First-principles data

According to r2SCAN, BaLaIn (space group P4/nmm) has a log moment slope with log volume of 0.36.
At the r2SCAN level, CdCo$_{3}$N (space group Pm-3m, #221) shows a log moment slope with log volume of 1.06 and a hydrostatic bulk modulus of 197 GPa.
According to r2SCAN, V3Cr2Ru (space group P4/mmm) has a log moment slope with log volume of 5.72 and a hydrostatic bulk modulus of 172 GPa.
At the r2SCAN level, Co$_{24}$Mn$_{5}$ (space group I-43m, #217) shows a log moment slope with log volume of 0.51 and a hydrostatic bulk modulus of 190 GPa.
According to r2SCAN, PdMgY$_{4}$ (space group F-43m, #216) has a log moment slope with log volume of 12.0 and a hydrostatic bulk modulus of 50.8 GPa.
At the r2SCAN level, WVTa$_{6}$ (space group I4/mmm, #139) shows a log moment slope with log volume of 3.36 and a hydrostatic bulk modulus of 202 GPa.
According to r2SCAN, YbAs (space group Fm-3m) has a log moment slope with log volume of -0.30 and a hydrostatic bulk modulus of 66.1 GPa. In experiments on it, the bulk modulus is 85 GPa (295 K, synchrotron powder X-ray diffraction under pressure).
According to r2SCAN, tricobalt boride (space group Cmcm, #63) has a log moment slope with log volume of 1.02 and a hydrostatic bulk modulus of 242 GPa.
At the r2SCAN level, V5Cr4Ir (space group P4/mmm) shows a log moment slope with log volume of 5.91 and a hydrostatic bulk modulus of 151 GPa.
At the r2SCAN level, Y$_{3}$GeN (space group Cmcm, #63) shows a log moment slope with log volume of -0.25 and a hydrostatic bulk modulus of 93.6 GPa.
At the r2SCAN level, Sc$_{4}$C$_{2}$Sb (space group Cmcm, #63) shows a log moment slope with log volume of 0.35 and a hydrostatic bulk modulus of 111 GPa.
According to r2SCAN, MnNi14Al (space group P4/mmm) has a log moment slope with log volume of 1.03 and a hydrostatic bulk modulus of 200 GPa.
At the r2SCAN level, CoY$_{2}$La$_{2}$ (space group C2/m, #12) shows a log moment slope with log volume of 3.17 and a hydrostatic bulk modulus of 30.6 GPa.
According to r2SCAN, Nb$_{5}$Ta$_{2}$Ti (space group I4/mmm, #139) has a log moment slope with log volume of 10.6 and a hydrostatic bulk modulus of 166 GPa.
At the r²SCAN+U level, Ni$_{3}$TiP$_{4}$O$_{16}$ (space group Pm, #6) shows a log moment slope with log volume of 0.93 and a hydrostatic bulk modulus of 64.9 GPa.
At the r²SCAN+rVV10 level, AuCrTe4 (space group P2/m) shows a log moment slope with log volume of 0.38 and a hydrostatic bulk modulus of 34.2 GPa.